DFT results

Q: What does HSE give for a MnBiS₂Cl(010) slab in Pnma, no. 62 (slab thickness = 5.7 Å) (remark: not the ground state)?
A: The theoretical band gap is 1.47 eV.

When SbAgSe2 (Fm-3m) is measured, the band gap is 0.58 eV (298 K).
Q: What does HSE give for SbAgSe₂ in R3̄m, no. 166?
A: The theoretical band gap is 0.25 eV.

Task: estimate the HSE result for an intermetallic MoCoNi₂(100) slab in I4/mmm, no. 139 (slab thickness = 3.5 Å).
Answer: theoretical band gap 0.00 eV

Task: estimate the HISS result for the (100) surface plane of Sr₄PbS₅ (strontium lead sulfide) in I4/mmm, no. 139 (slab thickness = 6.3 Å).
Answer: theoretical band gap 0.74 eV

Task: estimate the r²SCAN result for an intermetallic RuIr₂Co(100) slab in I4/mmm, no. 139 (slab thickness = 7.5 Å).
Answer: theoretical band gap 0.00 eV

Q: What does HSE06+D3(BJ) give for V₂CAs₂ in R3̄m, no. 166?
A: The theoretical band gap is 0.00 eV.

Task: estimate the HSE result for the (101) surface of Zr2Sn in I4/mcm (10.9 Å film).
Answer: theoretical band gap 0.00 eV

Q: What does HISS give for ZrAu2Ga in Fm-3m?
A: The theoretical band gap is 0.00 eV.

Q: What does HSE give for the (100) surface plane of PtTe₅ (platinum telluride) in P2/m, no. 10 (slab thickness = 5.1 Å)?
A: The theoretical band gap is 0.00 eV.

In experiments on Cd0.25Zn0.75S (alloy, P63mc), the band gap is 3.2 eV (film, optical absorption).
Task: estimate the r²SCAN result for the (010) surface of CdZn3S4 in Cm (3.9 Å film).
Answer: theoretical band gap 3.33 eV

Task: estimate the HSE result for a Ra₂PbTeO₆(110) slab in Fm3̄m, no. 225 (slab thickness = 9.2 Å).
Answer: theoretical band gap 1.97 eV

Q: What does TM give for the (112̄0) surface plane of YGaN₂ (yttrium gallium nitride) in P3m1, no. 156 (slab thickness = 5.3 Å) (remark: doubtful: the cell isn't fully relaxed)?
A: The theoretical band gap is 1.14 eV.

Task: estimate the GGA-PBEsol result for the (001) surface plane of KTlCl₄ (potassium thallium chloride) in I4₁/a, no. 88 (slab thickness = 3.8 Å).
Answer: theoretical band gap 3.17 eV

Task: estimate the r2SCANh result for ordered CsK₀.₅Rb₀.₅Te₃ in Cm, no. 8.
Answer: theoretical band gap 1.34 eV

Task: estimate the rSCAN result for RbTlLiMnH6 in P3m1.
Answer: theoretical band gap 0.44 eV

Q: What does HSE give for ZrRhGa in P-62m?
A: The theoretical band gap is 0.00 eV.

Q: What does HSE give for an intermetallic HfIr₂Zn(110) slab in Fm3̄m, no. 225 (slab thickness = 4.4 Å)?
A: The theoretical band gap is 0.00 eV.

Task: estimate the HSE result for a Cs₂PbCl₂At₂(100) slab in I4/mmm, no. 139 (slab thickness = 8.5 Å).
Answer: theoretical band gap 2.98 eV

Task: estimate the r²SCAN result for Sr₂Ag₂ZrS₅ (strontium silver zirconium sulfide) in C2/m, no. 12.
Answer: theoretical band gap 0.60 eV

Measurements on bulk NbSn2 (Fddd) find a band gap of 0 eV (a metal, no gap).
Task: estimate the GGA-PBEsol result for an intermetallic NbSn₂(100) slab in I4/mcm, no. 140 (slab thickness = 10.3 Å).
Answer: theoretical band gap 0.00 eV

Task: estimate the HSE result for the (100) surface of BaMn2Bi2 in I4/mmm (9.1 Å film) (remark: not the ground state).
Answer: theoretical band gap 0.00 eV

Task: estimate the r2SCAN+rVV10 result for intermetallic Ni₂Cu₂In₃ in Fmm2, no. 42.
Answer: theoretical band gap 0.00 eV

Q: What does DFT-LDA give for an intermetallic YNiIn₂(001) slab in Cmcm, no. 63 (slab thickness = 10.9 Å)?
A: The theoretical band gap is 0.00 eV.

Task: estimate the GGA-PBEsol result for an ordered In₀.₇₅Al₀.₂₅Sb(100) slab in C2/m, no. 12 (slab thickness = 21.0 Å).
Answer: theoretical band gap 0.00 eV